Hg7InS6Cl5 (P-1), on the r2SCAN+rVV10 structure by r²SCANh -> calculated band gap 2.47 eV [expt.: Hg7InS6Cl5 (triclinic): band gap = 2.54 eV]
monoclinic Cu2GeS3 by PBE -> calculated band gap 0.10 eV [expt.: band gap = 1.59 eV (exciton photoluminescence)]
CeRhAs (Pnma) by SCAN -> calculated band gap 0.06 eV
rhombohedral AgTaO3 (R3c), on the r2SCAN structure by B3LYP -> calculated band gap 3.79 eV
Ba2YInSe5 (Cmc21) by vdW-DF-cx -> calculated band gap 1.05 eV [expt.: band gap = 2.31 eV (powder, diffuse reflectance)]
EuCdGeSe4 (Ama2) by PBE0 -> calculated band gap 2.59 eV [expt.: band gap = 2.25 eV]
PtS (P42/mmc), on the r2SCAN structure by G₀W₀@r²SCAN -> calculated band gap 1.43 eV [expt.: band gap = 0.64 eV (tetragonal, B17, polycrystal, thermal gap, p-type)]
AlSb by HSEsol -> calculated band gap 1.68 eV [expt.: band gap = 1.6 eV (300 K)]
orthorhombic Ru2Si3 by r2SCAN -> calculated band gap 0.67 eV [expt.: band gap = 0.84 eV (single crystal, photothermal deflection spectroscopy)]
Bi2Fe4O9 (Pbam), on the r2SCAN+U structure by PBE0 -> calculated band gap 4.36 eV [expt.: band gap = 2.1 eV (approximate value)]
C (Fd-3m), on the r2SCAN structure by an optimally tuned hybrid -> calculated band gap 5.85 eV [expt.: band gap = 5.5 eV (diamond)]
kesterite-type Cu2ZnGeSe4 by optB88-vdW -> calculated band gap 0.00 eV [expt.: band gap = 1.38 eV (powder, diffuse reflectance)]
BaCuTeF (P4/nmm), on the r2SCAN structure by DD-RSH-CAM with spin-orbit coupling -> calculated band gap 2.40 eV [expt.: band gap = 2.3 eV]
malayaite (CaSnSiO5) by HSE06 -> calculated band gap 5.35 eV
CoSb2O6 (P42/mnm) by r²SCAN+U, corrected for spin-orbit coupling -> calculated band gap 1.18 eV [expt.: optical gap = 1.82 eV (powder, UV-visible spectroscopy)]
KSb (P21/c), on the r2SCAN+rVV10 structure by HSE06 with spin-orbit coupling -> calculated band gap 1.18 eV [expt.: band gap = 0.9 eV]